First-principles data

crystal & symmetry & system & theory & remark & result & measured \\
\hline
W$_2$GeSi$_3$(010) surface & Amm2 & film thickness 9.1 Å & PBE & - & electron work function 4.4 eV & - \\
In & Im-3m & - & PBE & - & average DOS within approximately ±0.4 eV of the Fermi level 0.483 states/eV per atom; direction-averaged Drude plasma frequency 9.899 eV; bulk resistivity × MFP, directional mean 7.504 10⁻¹⁶ Ω m² & In (I4/mmm): plasma energy 10.9 eV (unrestricted Drude plus two-Lorentz fit) \\
molybdenum (Mo) & Im$\bar{3}$m & (110) slab, film thickness 8.9 Å & r2SCAN & - & electron work function 4.6 eV & work function 4.95 eV ((110) face) \\
zincblende cadmium sulphide & F$\bar{4}$3m & - & HSE06@PBE & - & theoretical widest DOS gap near the Fermi level E$_F$ 2.024 eV; theoretical electronic gap between occupied and empty levels 2.024 eV & band gap 2.5 eV (cubic, direct) \\
Heusler MnNi2Sb & Fm-3m & (110) surface, 6.3 Å film & PBEsol & - & average DOS within approximately ±0.2 eV of the Fermi level 0.711 states/eV per atom; degree of spin polarisation around E$_F$ -15.40 %; largest local magnetic moment (spin contribution) 3.775 μ_B & - \\
Cd$_2$PI(11$\bar{2}$0) surface & P3m1 & film thickness 8.7 Å & PBE+D3(BJ) & - & electron affinity (EA) 3.9 eV & - \\
TaSn2S3Se3 & - & Te substituting for S (site 1 of 3) in a sheet, 1 in 9 & SevenNet-l3i5 (machine-learned potential) & - & substitutional energy 0.6 eV & - \\
MoTi$_5$N$_6$(100) surface & C2/m & film thickness 4.5 Å & PBEsol & - & electron work function 3.4 eV & - \\
rocksalt barium selenide & Fm$\bar{3}$m & - & PET-OMat-S (machine-learned potential) & - & formation energy from the elements -2.0 eV/atom & formation enthalpy -89 kcal/mol (298.15 K) \\
ZrSeTe & P$\bar{3}$m1 & 2D form, number of layers: 1 & PBE+D3(BJ) & - & formation energy from the elements -1.0 eV/atom & - \\
SiGe$_3$N$_4$O$_2$ & P1 & neutral O$_{\mathrm{i}}$ center, 30-atom cell, μ$_i$ = μ$_i$(pure element) & revPBE & doubtful: it includes the strain energy of another functional's geometry & defect formation energy 1.4 eV & - \\
AlRhCo(11$\bar{2}$0) surface & P3m1 & film thickness 6.7 Å & revPBE & doubtful: it includes the strain energy of another functional's geometry & surface energy γ 1.7 J/m2 & - \\
CoRu(10$\bar{1}$0) surface & P$\bar{3}$m1 & film thickness 9.2 Å & SevenNet-l3i5 (machine-learned potential) & - & surface energy γ 3.3 J/m2 & - \\
Sn2Pb2SeS3 & I4/mmm & - & PET-OMAD-S (machine-learned potential) & - & cell volume per atom 25 Å³ per atom & - \\
rutile hafnia(110) surface & - & film thickness 10.4 Å & HSE06 & - & ionisation energy 8.0 eV & - \\
rocksalt zirconium mononitride(001) surface & - & film thickness 11.4 Å & PET-OMat-S (machine-learned potential) & - & surface energy γ 1.2 J/m2 & - \\
Ga$_2$SeS & P3m1 & 2D form, N = 2 layers & PBE+D3(BJ) & - & ionisation energy 5.6 eV & - \\
Hf4TiN5 & I4/mmm & (110) surface, 4.5 Å film & PBEsol & - & average nearest-neighbor distance 2.167 Å; distance between the top and bottom atomic planes of the slab 2.354 Å; shortest nearest-neighbor distance 2.111 Å & - \\
Zn$_4$CdSTe$_4$ & Imm2 & - & Stillinger-Weber (force field) & - & frequency of the lowest Γ-point optical mode (negative values denote imaginary frequencies) 52.35 cm-1 & - \\
nickel monoboride (NiB) & Cmcm & (001) slab, film thickness 8.9 Å & PBEsol & - & average DOS within approximately ±0.2 eV of the Fermi level 0.317 states/eV per atom & - \\
rocksalt lithium hydride(001) surface & - & film thickness 22.1 Å & rSCAN & - & surface energy γ 0.4 J/m2 & - \\
NiGa2S4 & P-3m1 & - & PET-OMat-S (machine-learned potential) & doubtful: it includes the strain energy of another functional's geometry & formation energy from the elements -0.5 eV/atom & - \\
3C-elemental silver(111) surface & - & film thickness 12.0 Å & PBE & - & electron work function 4.4 eV & work function 4.42 eV (single crystal, (111) face) \\
In$_5$Ag$_4$Au$_3$ & Cm & - & r2SCAN & - & average DOS within approximately ±0.4 eV of the Fermi level 0.277 states/eV per atom & - \\
carbon dioxide (CO$_2$) & P3$_2$21 & (0001) slab, film thickness 7.7 Å & PET-MAD-S 1.6 (machine-learned potential) & - & surface energy γ -0.9 J/m2 & - \\
NiCoGeSi(010) surface & Pmc2$_1$ & film thickness 17.3 Å & PBEsol & - & average nearest-neighbor distance 2.265 Å; distance between the top and bottom atomic planes of the slab 16.16 Å; shortest nearest-neighbor distance 2.191 Å & - \\
Pt2Mo-type Ni$_2$V(100) surface & - & film thickness 3.7 Å & PET-OMat-S (machine-learned potential) & - & surface energy γ 2.6 J/m2 & - \\
MnBi2Te4 & R-3m & sheet, 1 layer & LDA & not the ground state & electron affinity (EA) 4.2 eV & - \\
Ti$_7$HfSi$_8$ & Pm & Nb$_{\mathrm{Ti}}$ center (site 7 of 7), substituted fraction x = 1/14 & r2SCAN & - & average DOS within approximately ±0.4 eV of the Fermi level 0.363 states/eV per atom & - \\
Ga6AsSb5 & Cm & - & r2SCAN & - & formation energy from the elements -0.3 eV/atom & - \\
InGaSe2 & - & Zn substituting for In in a sheet, 1 in 9 & r2SCAN & - & theoretical widest DOS gap near the Fermi level E$_F$ 1.216 eV; theoretical electronic gap between occupied and empty levels 0.172 eV & - \\
Nb$_2$CO & P$\bar{6}$2m & - & PBEsol & - & average DOS within approximately ±0.4 eV of the Fermi level 0.228 states/eV per atom & - \\